First-principles data

ordered YRuGe₀.₅Si₀.₅ (Pmn2₁)
functional: DFT-PBE
average volume per atom: 18.4 Å^3/atom

ordered Ge₀.₃₇₅Si₀.₆₂₅ (Pmm2), +1.5% biaxial strain in the (001) plane
functional: SevenNet-0 (machine-learned potential)
ΔE vs. the undeformed cell: 3.627 meV/atom
average of the two in-plane principal stresses (tension taken as positive): 1.784 GPa

Si (C2/m), +0.8% biaxial strain in the (001) plane
functional: DFT-PBEsol
longest Si bond length in the first coordination shell: 2.418 Å
ε_⊥ (normal to the (001) plane): -0.523 %

InGaN2 (Cm), -1.6% uniaxial strain along [100]
functional: PBE0@PBE
calculated E_gap: 1.88 eV
experiment: In0.5Ga0.5N (alloy, wurtzite, P63mc): band gap = 1.75 eV (film, 295 K, optical absorption)

Hg₃S₂Se (Imm2)
functional: PET-OMat-S (machine-learned potential)
remark: without LO-TO splitting
top zone-centre optical mode: 251 1/cm

HfZrS4, sheet, +1.5% biaxial strain in its plane
functional: DFT-PBEsol
remark: doubtful
m_e*: 0.50 m_e

Nb₂Mo₅ (Fmmm), +1% uniaxial strain along [100]
functional: DFT-PBEsol
longest Mo bond length in the first coordination shell: 3.196 Å
average transverse strain: -0.265 %

ordered Ge₁.₅Si₁.₅N₄ (C2), +1.2% uniaxial strain along [100]
functional: PET-OMat-S (machine-learned potential)
ΔE vs. the undeformed cell: 1.644 meV/atom
uniaxial stress (tension positive): 4.110 GPa

Co₃RhAl₄ (Im3̄m)
functional: PET-OMat-S (machine-learned potential)
Hill shear modulus: 91.77 GPa
Young's modulus (Voigt–Reuss–Hill average): 234.6 GPa
C11: 250.0 GPa
C12: 139.5 GPa
C44: 128.9 GPa
ν_H: 0.278

Na₂LaYO₄ (C2/m), -3% uniaxial strain along [100], other dimensions held
functional: DFT-PBEsol
m_e*: 0.46 m_e

half-Heusler ScAuSn (F-43m)
functional: DFT (r2SCAN)
calculated E_g^dir: 1.429 eV

marcasite-type ruthenium ditelluride (Pnnm)
functional: DFT-PBE
lowest zone-centre optic mode frequency (negative when imaginary): 103.3 1/cm

ZnSbBiS (P4/nmm), at 3 GPa
functional: CHGNet 0.3.0 (machine-learned potential)
average volume per atom: 23.8 Å^3/atom

InGa3Te4 (P3m1), -0.75% uniaxial strain along [1-100]
functional: rVV10
lattice constant a: 4.217 Å
c-axis lattice parameter: 16.94 Å
ρ: 5.287 g/cm3
avg. NN distance r_NN: 2.669 Å
shortest bond length from In to its first coordination sphere: 2.658 Å
longest In bond length in the first coordination shell: 2.862 Å

HfNbB₂ (Pmn2₁)
functional: PET-OMAD-S (machine-learned potential)
remark: without LO-TO splitting
top zone-centre optical mode: 614 1/cm

LiLu4AlSe8 (F-43m)
functional: DFT-PBE
m_e*: 0.26 m_e